Simulation summary

Compound & Symmetry & Method & Remark & Result & experiment \\
\hline
orthorhombic TlTaB$_{2}$O$_{6}$ & Pmn2$_{1}$, No. 31 & DFT-HSE06 & - & theoretical smallest valence-to-conduction band separation at the same k-point 5.01 eV; crystallographic density D$_{x}$ 5.89 g/cm3; ΔE vs. competing phases -14 meV per atom & - \\
orthorhombic CaTaF$_{7}$ & Pmmn, No. 59 & DFT-HSE06 & - & theoretical smallest valence-to-conduction band separation at the same k-point 7.76 eV; crystallographic density D$_{x}$ 4.23 g/cm3; ΔE vs. competing phases -66 meV per atom & - \\
LiVTc2O6 & P1 & r²SCAN+U & - & theoretical smallest valence-to-conduction band separation at the same k-point 1.07 eV & - \\
orthorhombic BeCO$_{3}$ & C222$_{1}$, No. 20 & r²SCAN0 & - & theoretical smallest valence-to-conduction band separation at the same k-point 10.93 eV; crystallographic density D$_{x}$ 3.14 g/cm3; ΔE vs. competing phases 274 meV per atom & - \\
orthorhombic LaO(OH) & Pmn2$_{1}$, No. 31 & r²SCAN+D4 & - & theoretical smallest valence-to-conduction band separation at the same k-point 4.34 eV & - \\
CsTlO2 & C2/c & DFT-HSE06 & - & theoretical smallest valence-to-conduction band separation at the same k-point 2.19 eV & - \\
rhombohedral Pb$_{2}$MgTeO$_{6}$ & R3, No. 146 & DFT-HSE06 & - & theoretical smallest valence-to-conduction band separation at the same k-point 4.38 eV & - \\
monoclinic Ag$_{6}$W$_{4}$S$_{11}$ & P2$_{1}$/m, No. 11 & DFT-r2SCAN & - & theoretical smallest valence-to-conduction band separation at the same k-point 0.90 eV; theoretical band gap including spin-orbit coupling 0.87 eV & - \\
monoclinic ZrNI & P2$_{1}$/c, No. 14 & DFT-HSE06 & - & theoretical smallest valence-to-conduction band separation at the same k-point 2.50 eV & - \\
Cs4Rb3Fe2F11 & I4mm & r²SCAN+U & - & theoretical smallest valence-to-conduction band separation at the same k-point 3.07 eV & - \\
tetragonal RbC$_{2}$O$_{4}$F & P4/mbm, No. 127 & DFT-HSE06 & - & theoretical smallest valence-to-conduction band separation at the same k-point 5.98 eV & - \\
trigonal MgB$_{2}$C$_{2}$ & P-3m1, No. 164 & DFT-PBE & - & theoretical smallest valence-to-conduction band separation at the same k-point 2.81 eV & - \\
monoclinic K$_{2}$RuO$_{4}$ & C2/m, No. 12 & DFT-r2SCAN & - & theoretical smallest valence-to-conduction band separation at the same k-point 1.29 eV & - \\
orthorhombic SrMgScF$_{7}$ & Cmc2$_{1}$, No. 36 & r²SCAN+rVV10 & - & theoretical smallest valence-to-conduction band separation at the same k-point 6.97 eV & - \\
Li4NiTeO6 & C2/m & DFT-r2SCAN & - & theoretical smallest valence-to-conduction band separation at the same k-point 2.58 eV & - \\
LiBaTeF & P4/nmm & DFT-HSE06 & - & theoretical smallest valence-to-conduction band separation at the same k-point 3.38 eV; crystallographic density D$_{x}$ 4.88 g/cm3; ΔE vs. competing phases 56 meV per atom & - \\
triclinic Li$_{3}$V$_{2}$O$_{5}$ & P-1, No. 2 & DFT-r2SCAN & - & theoretical smallest valence-to-conduction band separation at the same k-point 0.52 eV & - \\
rhombohedral TlYbI$_{3}$ & R-3, No. 148 & DFT-HSE06 & - & theoretical smallest valence-to-conduction band separation at the same k-point 3.02 eV & - \\
Te2SO7 & Pmn21 & DFT-r2SCAN & - & theoretical smallest valence-to-conduction band separation at the same k-point 4.03 eV & - \\
monoclinic CaBiO$_{2}$Br & P2$_{1}$/m, No. 11 & DFT-HSE06 & - & theoretical smallest valence-to-conduction band separation at the same k-point 4.88 eV; theoretical band gap including spin-orbit coupling 4.18 eV & - \\
monoclinic SbPO$_{2}$Cl$_{6}$ & C2/m, No. 12 & DFT-HSE06 & - & theoretical smallest valence-to-conduction band separation at the same k-point 3.81 eV & - \\
orthorhombic PrBO$_{3}$ & Pnma, No. 62 & DFT-r2SCAN & 4f levels left out & theoretical smallest valence-to-conduction band separation at the same k-point 5.21 eV & - \\
CsGaSe$_{2}$-mC16 & - & DFT-HSE06 & - & theoretical smallest valence-to-conduction band separation at the same k-point 3.63 eV & - \\
cubic K$_{2}$PdBr$_{6}$ & Fm-3m, No. 225 & DFT-HSE06 & - & theoretical smallest valence-to-conduction band separation at the same k-point 1.33 eV & - \\
cubic Ra$_{2}$AlNbO$_{6}$ & Fm-3m, No. 225 & r²SCANh & - & theoretical smallest valence-to-conduction band separation at the same k-point 4.35 eV; crystallographic density D$_{x}$ 8.42 g/cm3; ΔE vs. competing phases 86 meV per atom & - \\
cubic MgMoO$_{4}$ & F-43m, No. 216 & DFT-HSE06 & - & theoretical smallest valence-to-conduction band separation at the same k-point 6.14 eV & MgMoO4 (C2/m): optical gap 4.97 eV (the energy at which the edge's Urbach tails converge, from 100 to 500 K, by optical absorption, on a single crystal) \\
cubic ZrPtGe & F-43m, No. 216 & DFT-HSE06 & - & theoretical smallest valence-to-conduction band separation at the same k-point 2.46 eV & - \\
trigonal Li$_{2}$BaSiSe$_{4}$ & P3$_{1}$21, No. 152 & HSEsol & - & theoretical smallest valence-to-conduction band separation at the same k-point 3.72 eV; crystallographic density D$_{x}$ 4.10 g/cm3; ΔE vs. competing phases -15 meV per atom & Li2BaSiSe4 (tetragonal, I-42m): band gap 2.47 eV, density 4.16 g/cm³ (calculated from X-ray cell) \\
cubic LaAuSn & F-43m, No. 216 & DFT-HSE06 & - & theoretical smallest valence-to-conduction band separation at the same k-point 0.92 eV & - \\
orthorhombic KGeTaO$_{5}$ & Pna2$_{1}$, No. 33 & HSEsol & - & theoretical smallest valence-to-conduction band separation at the same k-point 5.77 eV; crystallographic density D$_{x}$ 5.08 g/cm3; ΔE vs. competing phases -2 meV per atom & - \\
NaAgF2 & Fd-3m & DFT-HSE06 & - & theoretical smallest valence-to-conduction band separation at the same k-point 3.39 eV & - \\
trigonal Ba$_{2}$SnSb$_{2}$S$_{6}$ & P-3, No. 147 & DFT-HSE06 & - & theoretical smallest valence-to-conduction band separation at the same k-point 2.58 eV & - \\